First-principles data

Pt3S2Se4 (space group C2/m), -2.4% uniaxial strain along [010] by rev-vdW-DF2 → a 12.29 Å, lattice constant b 3.619 Å, c 8.196 Å, density 8.846 g/cm³, mean distance to the closest neighbouring atom 2.459 Å, minimum first-shell distance around S 2.409 Å
tetragonal ordered Cd0.5Zn0.5O (space group P-4m2) by DFT (PBE) → a 3.418 Å, c 4.962 Å, density 6.008 g/cm³, mean distance to the closest neighbouring atom 2.066 Å, closest interatomic contact involving cadmium 2.217 Å
monoclinic niobium molybdenum platinum silicide (NbMoPt4Si6) (space group Pm), uniaxial strain ∥ [010]: -1% by DFT (PBEsol) → a 5.486 Å, lattice constant b 3.496 Å, c 9.227 Å, density 10.68 g/cm³, mean distance to the closest neighbouring atom 2.441 Å, minimum first-shell distance around Si 2.394 Å
orthorhombic chromium tungsten niobium carbide (CrW2NbC4) (space group Pmm2) by DFT (PBEsol) → a 2.877 Å, lattice constant b 5.584 Å, c 5.008 Å, density 11.57 g/cm³, mean distance to the closest neighbouring atom 2.134 Å
tetragonal titanium niobium nitride (Ti4NbN5) (space group I4/m), ε_biax = +3% in the (001) plane by r2SCAN meta-GGA → a 6.964 Å, c 4.222 Å, density 5.749 g/cm³, mean distance to the closest neighbouring atom 2.111 Å, minimum first-shell distance around Ti 2.111 Å, longest Ti–X distance (X = first-shell neighbor) 2.257 Å
monoclinic Rb2NiP2O7 (space group Cm) by PBE+U → a 10.11 Å, lattice constant b 5.477 Å, c 6.924 Å, conventional unit-cell parameter β 113.3 degrees
La5YO9 (space group P3m1) by DFT (PBE) → a 3.898 Å, c 18.39 Å, density 6.362 g/cm³, mean distance to the closest neighbouring atom 2.402 Å, minimum first-shell distance around La 2.339 Å, longest La–X distance (X = first-shell neighbor) 2.698 Å
HfMoSeTe3 (space group P3m1), -1% biaxial strain in the (0001) plane by rev-vdW-DF2 → a 3.608 Å, c 13.84 Å, density 7.834 g/cm³, mean distance to the closest neighbouring atom 2.736 Å, minimum first-shell distance around Hf 2.644 Å, longest Hf–X distance (X = first-shell neighbor) 2.895 Å
orthorhombic yttrium barium copper oxide (YBa2Cu3O7) (space group Pmmm) by DFT (PBEsol) → a 3.787 Å, lattice constant b 3.867 Å, c 11.50 Å, density 6.568 g/cm³, mean distance to the closest neighbouring atom 2.069 Å [observed: a = 3.813, b = 3.881, c = 11.633 Å (diffraction, on the paper's own axes), density 6.3 g/cm³ (oxygen content 7-x)]
HoFe4As12 (space group Im-3) by DFT (PBE) → a 8.331 Å
rhombohedral intermetallic Fe2Ni3 (space group R-3m), ε_biax = +0.75% in the (0001) plane by DFT (PBEsol) → a 2.485 Å, c 30.36 Å, density 8.827 g/cm³, mean distance to the closest neighbouring atom 2.456 Å, minimum first-shell distance around Ni 2.453 Å, longest Ni–X distance (X = first-shell neighbor) 2.485 Å
InCuO (space group Aem2) by DFT (PBEsol) → a 10.47 Å, lattice constant b 6.290 Å, c 6.012 Å, density 6.522 g/cm³, mean distance to the closest neighbouring atom 1.987 Å, minimum first-shell distance around In 2.102 Å